Computed values

Task: estimate the PBE+D3(BJ) result for a sheet of TiZrPTe2 (R3m) (2 layers).
Answer: energy of cleavage 0.64 J m-2

Task: estimate the GGA-PBEsol result for WTaN$_{2}$ (P3m1, #156).
Answer: heat of formation -0.54 eV per atom

Q: What does r2SCAN meta-GGA give for GeSiO$_{4}$ (P2$_{1}$, #4)?
A: The cell volume per atom is 15.4 Å3/atom.

Task: estimate the r2SCAN+D3(BJ) result for a neutral Ta-on-Mo antisite (site 2 of 2) in TaMo2ReS8 (Pmm2) (24-atom cell, from the pure elements).
Answer: formation enthalpy -0.57 eV

Task: estimate the GGA-PBE result for wurtzite InN (10$\bar{1}$0) (P6$_{3}$mc, #186) (9.2 Å thick) (remark: doubtful: it includes the strain energy of another functional's geometry).
Answer: surface energy γ 1.28 J m-2

Q: What does GGA-PBEsol give for Ba4BiSb (I4mm)?
A: The cell volume per atom is 42.4 Å3/atom.

When bulk PbS0.5Se0.5 (alloy, Fm-3m) is measured, the band gap is 0.33 eV (300 K).
Task: estimate the GGA-PBEsol result for Pb$_{2}$SSe (11$\bar{2}$0) (R$\bar{3}$m, #166) (8.5 Å thick).
Answer: theoretical energy band gap 1.14 eV

Task: estimate the GGA-PBEsol result for GaVSb (P3$_{1}$12, #151).
Answer: total magnetic moment per atom 0.10 μB/atom

In the lab, TiNiSi (Pnma) shows a volume of 13.19 Å³/atom (diffraction).
Task: estimate the GGA-PBE result for TiNiSi (F-43m).
Answer: cell volume per atom 14.4 Å3/atom

Task: estimate the HSEsol result for V$_{3}$NbO$_{8}$ (C2/m, #12).
Answer: maximum local spin moment 1.175 μ_B

Q: What does GGA-PBEsol give for the (100) surface of TaAs (I41md) (5.2 Å film) (remark: doubtful: it includes the strain energy of another functional's geometry)?
A: The surface energy γ is 2.60 J m-2.

Q: What does GGA-PBE give for GeSi$_{2}$N$_{4}$ (I$\bar{4}$2d, #122)?
A: The heat of formation is -0.65 eV per atom.